Simulation summary

With r2SCAN, we obtain for the Ti-Mn-Sn compound Ti5MnSn3 (P6_3/mcm, #193) a volume per atom of 17.9 Å³ per atom.
With r2SCAN, we obtain for YHfPt4Ga2 (P-6m2) a volume per atom of 17.9 Å³ per atom.
With r2SCAN, we obtain for the Y-Mg compound Y7Mg (Fm-3m, #225) a volume per atom of 32.0 Å³ per atom.
With r2SCAN+rVV10, we obtain for potassium sodium chloride (K5Na3Cl8) (R-3m, #166) a volume per atom of 27.0 Å³ per atom.
With r2SCAN, we obtain for zirconium carbide (Zr8C5) (R-3m, #166) a volume per atom of 16.1 Å³ per atom.
Calculations on cubic γ-brass Cr5Al8 with r2SCAN yield a volume per atom of 14.6 Å³ per atom. In the lab, Cr5Al8 (R3m) shows a volume of 14.25 Å³/atom (diffraction).
With r2SCAN+rVV10, we obtain for potassium barium uranium telluride (K2BaUTe4) (P2/m, #10) a volume per atom of 39.4 Å³ per atom.
Calculations on K2NiRh2Se6 (C2/m) with r2SCAN yield a volume per atom of 24.2 Å³ per atom.